Simulation summary

[rSCAN] trigonal LaScO₃ (lanthanum scandate) [P3m1]: calculated band gap = 3.87 eV; vs expt.: LaScO3 (Pnma): band gap 6.0 eV (onset of optical conductivity)